Computed values

r2SCAN predicts that Ba3Sr4IClF12 (P-6, no. 174) has a calculated band gap E_g of 5.21 eV. r2SCAN+rVV10 gives Ba2AgBiO6 (Fm-3m, no. 225) an enthalpy of formation of -1.73 eV/atom. r2SCAN predicts that Zr21Si6C6N22 (R-3m, no. 166) has a mass per unit volume of 6.36 g/cm³, an E_hull (compound itself excluded from the hull) of 39 meV atom⁻¹, a cohesive energy of the solid of 6.99 eV/atom and a N(E_F) of 0.08 per eV per atom. r2SCAN+rVV10 predicts that Th3Sb2F6 (P-62m) has a cell volume per atom of 19.6 A^3/atom. PBEsol predicts that Ac2GaAlO6 (Fm-3m, no. 225) has a shear modulus μ of 119 GPa and a tensile modulus of 297 GPa. r2SCAN+U gives CaV2O4 (Fddd, no. 70) a calculated band gap E_g of 1.16 eV. Experimentally, CaV2O4 (calcium ferrite type, Pnma) has an optical gap of 0.07 eV (polycrystal, onset of interband conductivity, optical conductivity). r2SCAN gives the (110) surface of TiFeCuSb (F-43m) a work function Φ of 4.38 eV. r2SCAN+U+rVV10 predicts that CsNi2SiO3(AsO4) (R-3, no. 148) has an enthalpy of formation of -1.87 eV/atom. r2SCAN gives Pt2Al2Si (P-3m1, no. 164) a total magnetic moment per atom of 0.00 μB/atom. PBEsol predicts that Zr5Ge3O (P6_3/mcm, no. 193) has an enthalpy of formation of -1.38 eV/atom. r2SCAN+U gives Ba6Cm2Mo3O18 (P-1, no. 2) a shear modulus μ of 44 GPa and a tensile modulus of 117 GPa. derived from HSE06, and from the study of self-trapping (r2SCAN, with the carrier's self-interaction removed) predicts that Na2TeO4 (Pbcn, no. 60) has a calculated bandgap minus the depth of the self-trapped hole (STH) level of 1.06 eV. r2SCAN+rVV10 gives Zr4O11H6 (C2, no. 5) a STH level depth of 2.94 eV, an E_ST (hole) of 1.34 eV and a depth of the self-trapped hole level on O of 2.94 eV. r2SCAN+rVV10 predicts that Cs2MgS3 (C2/m, no. 12) has an enthalpy of formation of -1.31 eV/atom. HSE06 gives BaTiN2 (R3) a calculated lowest direct bandgap of 1.80 eV. r2SCAN predicts that BaSc4Os2SnGe(001) (P4/nmm, no. 129) has a surface energy σ of 0.22 J/m². r2SCAN+U, Reuss's bound at 300 K gives Cu3Ge2Nb2O12 (Pn-3, no. 201) a r2SCAN+U Reuss bulk modulus B_R at 300 K of 228.7 GPa. r2SCAN+rVV10 predicts that Cu2HfI6(010) (Pc, no. 7) has a surface energy σ of 0.38 J/m². HSE06 gives pyrochlore Gd2Zr2O7 a calculated band gap E_g of 4.69 eV. r2SCAN gives BaTi6Ta3C6O6 (C2/m, no. 12) a total magnetic moment per atom of 0.00 μB/atom. r2SCAN predicts that Ti3Ga2N2 (P-3m1, no. 164) has a cell volume per atom of 12.8 A^3/atom. r2SCAN gives Cs3TaO3(O2) (Cm) a mass per unit volume of 5.21 g/cm³, an E_hull (compound itself excluded from the hull) of 68 meV atom⁻¹ and a cohesive energy of the solid of 4.81 eV/atom. evGW0 from r2SCAN predicts that Be4SeS3 (P-43m) has an evGW0 direct band gap of 4.49 eV. r2SCAN predicts that Ti16WRu15 (Fm-3m, no. 225) has a total magnetic moment per atom of 0.00 μB/atom. HSE06 gives SrSc2O4 (Fd-3m, no. 227) a calculated band gap E_g of 5.31 eV. r2SCAN gives Zr12Au4C9Bi6 (P-3, no. 147) an enthalpy of formation of -0.70 eV/atom. r2SCAN gives Ti9C6Sb2 (P-31m, no. 162) an enthalpy of formation of -0.84 eV/atom. r2SCAN+rVV10 predicts that RhPd3ZnIn3 (Fd-3m, no. 227) has a mass per unit volume of 10.67 g/cm³, a cohesive energy of the solid of 4.14 eV/atom and a N(E_F) of 0.403 per eV per atom. r2SCAN+rVV10 predicts that LiGe (P4_2/n, no. 86) has a cell volume per atom of 18.2 A^3/atom. In experiments on LiGe (I41/a), the volume is 17.23 Å³/atom (293 K, diffraction). HSE06+D3 predicts that (NO2)8(PBrF5)(PF6)7 (Cmm2, no. 35) has a calculated SOC-corrected band gap of 2.74 eV, a mass per unit volume of 2.52 g/cm³ and an E_hull (compound itself excluded from the hull) of 27 meV atom⁻¹. r2SCAN predicts that Co3BeSi2 (Cmmm, no. 65) has a maximum local magnetic moment of 0.61 μB, a μ_0M_s of 0.30 T, a magnitude of the spin polarisation of the Fermi-level density of states of 58 % and an energy change from FM to the most stable non-FM ordering of 13 meV per magnetic atom. r2SCAN+rVV10 predicts that HgZn3Si12P3 (P-31m, no. 162) has a cell volume per atom of 21.6 A^3/atom.